First-principles data

crystal & space group & case & theory & remark & result & observed \\
\hline
Cd4SSeTe2 & P-42m, No. 111 & sheared by +4.5% between the [001] and [100] axes & DFT-LDA & - & energy relative to the unstrained cell 3.895 meV/atom; shear stress 0.941 GPa & - \\
HgTlGaSnBr4 & Cm, No. 8 & - & GGA-PBEsol & - & bulk modulus 19 GPa & - \\
TaRu3 & P63/mmc, No. 194 & - & HSE & - & calculated band gap 0.00 eV & - \\
Rb3K2AgSb2 & R-3m, No. 166 & - & GGA-PBEsol & - & formation energy -0.39 eV/atom & - \\
Cs2P2SO5 & Imm2, No. 44 & - & B1WC & - & calculated band gap 5.56 eV & - \\
brownmillerite-type C2A & - & - & GGA-PBEsol & - & formation energy -3.10 eV/atom & Ca2Al2O5 (phase not stated): formation enthalpy -704 kcal/mol (298 K) \\
K2WOCl5 & I4mm, No. 107 & - & HSE & - & density of states within about 0.2 eV of the Fermi level 0.400 states/eV per atom & - \\
CaCu2C2 & Fddd, No. 70 & - & r²SCAN & - & density 5.134 g/cm³; mean distance to the nearest neighbour 2.105 Å; lattice constant a 6.123 Å; lattice constant b 8.879 Å; lattice constant c 9.100 Å; mean distance from the Cu site to its 4 nearest neighbours 1.999 Å & - \\
BaCaZn2In2 & P-3m1, No. 164 & - & r²SCAN & - & formation energy -0.47 eV/atom & - \\
In3Al3NP5 & P3m1 & +1.5% uniaxial strain along [1-100] & r²SCANh & doubtful & calculated smallest direct gap 0.351 eV & - \\
Pb5SnS4Se2 & P-3m1, No. 164 & - & HSE & - & calculated smallest direct gap 0.638 eV & - \\
LiLa2CuO2Te2 & P-4m2, No. 115 & - & GGA-PBEsol & - & bulk modulus 67 GPa & - \\
IrAl5 & Pmmm & - & r²SCAN & - & volume 14.9 Å³/atom & - \\
LaInTe2 & R3m, No. 160 & uniaxial [11-20] strain of +1% & HSE & - & calculated band gap 0.98 eV & - \\
NbMo3 & P42/mmc, No. 131 & - & vdW-DF3-opt2 & - & density of states within about 0.2 eV of the Fermi level 0.746 states/eV per atom & - \\
PtCu3Ag2 & P-3m1, No. 164 & using the NiCu3Ag2 cell parameters & r²SCAN & - & density of states within about 0.2 eV of the Fermi level 0.302 states/eV per atom & - \\
CuC2N2Se2 & P-1, No. 2 & - & r²SCAN+D4 & - & largest spin moment on one atom 0.495 μB & - \\
cubic zinc monosulfide & - & (111)-plane biaxial strain: -2% & GGA-PBEsol & - & volume 18.7 Å³/atom & unstrained ZnS (F-43m): volume 19.78 Å³/atom (diffraction) \\
Ba2LiO2Br & R-3m, No. 166 & - & r²SCAN+D4 & - & volume 25.6 Å³/atom & - \\
NbB2 & I41/amd & - & MACE-MPA-0 (machine-learned potential) & - & volume 9.4 Å³/atom & - \\
TiWRuC & P-6m2, No. 187 & - & GGA-PBEsol & - & resistivity at 300 K 33.0 μΩ cm & - \\
AsSCl & P21/m, No. 11 & - & r²SCAN+D3(BJ) & - & lattice constant a 5.978 Å; lattice constant b 3.641 Å; lattice constant c 6.452 Å; density 3.369 g/cm³; mean distance to the nearest neighbour 2.414 Å; mean distance from S to its 3 nearest neighbours 2.435 Å & - \\
TiGe & P4/mmm, No. 123 & - & HSE & - & lowest optical phonon at the zone centre (negative if imaginary) 140.3 cm⁻¹ & - \\
Si7C & Pmm2, No. 25 & uniaxial [100] strain of -1.6% & WC & - & volume 17.0 Å³/atom & - \\